First-principles data

Task: estimate the MACE-MPA-0 (machine-learned potential) result for Hf5In11 (P4mm).
Answer: volume per atom 22.1 Å³/atom

Q: What does PET-OMat-S (machine-learned potential) give for Fe₂PtNi₃ (P4/mmm, #123) (-2.4% (001) biaxial strain)?
A: The volume per atom is 11.8 Å³/atom.

Q: What does GGA-PBEsol give for Fe₄Pt₅Ni (P4/mmm, #123) (1.5 GPa)?
A: The volume per atom is 13.2 Å³/atom.

Experimentally, unstrained Ti3Ir (Pm-3n) has a volume of 15.71 Å³/atom (diffraction).
Task: estimate the r2SCAN+SOC result for A15 Ti₃Ir (-1% axial strain in the [001] direction).
Answer: volume per atom 15.6 Å³/atom

Experimentally, MnGa2Se4 (I-4) has a volume of 24.76 Å³/atom (diffraction).
Q: What does MACE-MPA-0 (machine-learned potential) give for defect chalcopyrite MnGa₂Se₄?
A: The volume per atom is 25.8 Å³/atom.

Task: estimate the HSE result for RbHg₂ScTe₄ (I222, #23).
Answer: volume per atom 40.9 Å³/atom

Task: estimate the GGA-PBEsol result for MoRu2Al6 (Fmmm) (-0.5% biaxial strain in the (001) plane).
Answer: volume per atom 14.1 Å³/atom

Task: estimate the GGA-PBEsol result for Sn6SiGe3 (Imm2) (at 1 GPa).
Answer: volume per atom 28.9 Å³/atom